Simulation summary

Task: estimate the Boltzmann equation in r2SCAN result for Sc2TeO6 (space group P321).
Answer: fractional contribution of intermode tunnelling to κph at T = 300 K from the phonon Boltzmann equation in r2SCAN 7.38 %, κph anisotropy ratio (max/min, 300 K, r2SCAN-BTE) 1.14, minimum principal component of κph(300 K) from the BTE at the r²SCAN level 6.92 W/(m K), r2SCAN BTE mode-averaged phonon linewidth normalized by frequency at 300 K 1.31 % and directionally averaged lattice contribution to the thermal conductivity at 300 K (DFT, r2SCAN) 7.24 W/(m K)

Q: What does Boltzmann equation in r2SCAN+rVV10 give for monoclinic NbBr4 (space group C2/m)?
A: The fractional contribution of intermode tunnelling to κph at T = 300 K from the phonon Boltzmann equation in r2SCAN is 5.65 %, the κph anisotropy ratio (max/min, 300 K, r2SCAN-BTE) is 7.23, the minimum principal component of κph(300 K) from the BTE at the r²SCAN level is 0.61 W/(m K), the r2SCAN BTE mode-averaged phonon linewidth normalized by frequency at 300 K is 2.12 % and the mean phonon thermal conductivity κph at 300 K calculated using r2SCAN with van der Waals corrections is 1.91 W/(m K).

Q: What does Boltzmann equation in r2SCAN give for CdZn4Te5 (space group P3m1)?
A: The fractional contribution of intermode tunnelling to κph at T = 300 K from the phonon Boltzmann equation in r2SCAN is 2.22 %, the κph anisotropy ratio (max/min, 300 K, r2SCAN-BTE) is 1.62, the minimum principal component of κph(300 K) from the BTE at the r²SCAN level is 4.50 W/(m K), the r2SCAN BTE mode-averaged phonon linewidth normalized by frequency at 300 K is 1.29 % and the directionally averaged lattice thermal conductivity κL at 300 K from the r2SCAN phonon BTE is 6.35 W/(m K).

Task: estimate the Boltzmann equation in r2SCAN result for rhombohedral ZnGaPS (space group R3m).
Answer: fractional contribution of intermode tunnelling to κph at T = 300 K from the phonon Boltzmann equation in r2SCAN 0.32 %, κph anisotropy ratio (max/min, 300 K, r2SCAN-BTE) 1.09, minimum principal component of κph(300 K) from the BTE at the r²SCAN level 30.35 W/(m K), r2SCAN BTE mode-averaged phonon linewidth normalized by frequency at 300 K 1.22 % and directionally averaged lattice contribution to the thermal conductivity at 300 K (DFT, r2SCAN) 31.2 W/(m K)

Q: What does Boltzmann equation in r2SCAN+rVV10 give for orthorhombic K2MgTe2 (space group Ibam)?
A: The fractional contribution of intermode tunnelling to κph at T = 300 K from the phonon Boltzmann equation in r2SCAN is 9.03 %, the κ_lat anisotropy (most conductive over least conductive direction) at T = 300 K in r2SCAN with a dispersion correction is 2.36, the smallest principal value of the lattice thermal conductivity tensor at 300 K from r²SCAN with van der Waals interactions is 0.57 W/(m K), the mean fractional phonon linewidth ⟨Γ/ω⟩ at T = 300 K from vdW-corrected r²SCAN is 3.2 % and the directionally averaged lattice thermal conductivity κL at 300 K from the r2SCAN phonon BTE is 0.92 W/(m K).

In the lab, TiS3 (P21/m) shows a thermal conductivity of 3.5 W/(m K) (polycrystal, 95% dense, laser flash diffusivity from 323 K).
Q: What does Boltzmann equation in r2SCAN+rVV10 give for monoclinic TiS3 (space group P21/m)?
A: The fractional contribution of intermode tunnelling to κph at T = 300 K from the phonon Boltzmann equation in r2SCAN is 2.00 %, the κph anisotropy ratio (max/min, 300 K, r2SCAN-BTE) is 9.39, the smallest principal value of the lattice thermal conductivity tensor at 300 K from r²SCAN with van der Waals interactions is 1.70 W/(m K), the mean fractional phonon linewidth ⟨Γ/ω⟩ at T = 300 K from vdW-corrected r²SCAN is 2.5 % and the directionally averaged lattice thermal conductivity κL at 300 K from the r2SCAN phonon BTE is 8.43 W/(m K).

Q: What does Boltzmann equation in r2SCAN give for stannite CuZn2InS4 (space group I-42m)?
A: The fractional contribution of intermode tunnelling to κph at T = 300 K from the phonon Boltzmann equation in r2SCAN is 1.45 %, the κph anisotropy ratio (max/min, 300 K, r2SCAN-BTE) is 1.01, the minimum principal component of κph(300 K) from the BTE at the r²SCAN level is 13.58 W/(m K), the r2SCAN BTE mode-averaged phonon linewidth normalized by frequency at 300 K is 1.55 % and the directionally averaged lattice contribution to the thermal conductivity at 300 K (DFT, r2SCAN) is 13.66 W/(m K).

Q: What does Boltzmann equation in r2SCAN give for orthorhombic CuNiSbS3 (space group P212121)?
A: The fractional contribution of intermode tunnelling to κph at T = 300 K from the phonon Boltzmann equation in r2SCAN is 5.16 %, the κph anisotropy ratio (max/min, 300 K, r2SCAN-BTE) is 1.76, the minimum principal component of κph(300 K) from the BTE at the r²SCAN level is 2.19 W/(m K), the r2SCAN BTE mode-averaged phonon linewidth normalized by frequency at 300 K is 1.84 % and the directionally averaged lattice contribution to the thermal conductivity at 300 K (DFT, r2SCAN) is 2.79 W/(m K).

Task: estimate the Boltzmann equation in r2SCAN+rVV10 result for triclinic Sr4ZrN4 (space group P-1).
Answer: fractional contribution of intermode tunnelling to κph at T = 300 K from the phonon Boltzmann equation in r2SCAN 12.96 %, κph anisotropy ratio (max/min, 300 K, r2SCAN-BTE) 1.25, minimum principal component of κph(300 K) from the BTE at the r²SCAN level 2.65 W/(m K), r2SCAN BTE mode-averaged phonon linewidth normalized by frequency at 300 K 2.93 % and directionally averaged lattice thermal conductivity κL at 300 K from the r2SCAN phonon BTE 2.92 W/(m K)

Q: What does Boltzmann equation in r2SCAN give for CuCdAlS3 (space group Cm)?
A: The fractional contribution of intermode tunnelling to κph at T = 300 K from the phonon Boltzmann equation in r2SCAN is 1.62 %, the κph anisotropy ratio (max/min, 300 K, r2SCAN-BTE) is 1.43, the minimum principal component of κph(300 K) from the BTE at the r²SCAN level is 4.84 W/(m K), the r2SCAN BTE mode-averaged phonon linewidth normalized by frequency at 300 K is 3.07 % and the directionally averaged lattice contribution to the thermal conductivity at 300 K (DFT, r2SCAN) is 5.73 W/(m K).

Task: estimate the Boltzmann equation in r2SCAN+rVV10 result for Cd3ZnTe4 (space group I-42m).
Answer: fractional contribution of intermode tunnelling to κph at T = 300 K from the phonon Boltzmann equation in r2SCAN 2.51 %, κph anisotropy ratio (max/min, 300 K, r2SCAN-BTE) 1.12, minimum principal component of κph(300 K) from the BTE at the r²SCAN level 3.93 W/(m K), r2SCAN BTE mode-averaged phonon linewidth normalized by frequency at 300 K 2.00 % and mean phonon thermal conductivity κph at 300 K calculated using r2SCAN with van der Waals corrections 4.24 W/(m K)

Task: estimate the Boltzmann equation in r2SCAN+rVV10 result for PrZnSbO (space group P4/nmm).
Answer: fractional contribution of intermode tunnelling to κph at T = 300 K from the phonon Boltzmann equation in r2SCAN 3.20 %, κph anisotropy ratio (max/min, 300 K, r2SCAN-BTE) 2.21, minimum principal component of κph(300 K) from the BTE at the r²SCAN level 2.14 W/(m K), r2SCAN BTE mode-averaged phonon linewidth normalized by frequency at 300 K 2.19 % and mean phonon thermal conductivity κph at 300 K calculated using r2SCAN with van der Waals corrections 3.9 W/(m K)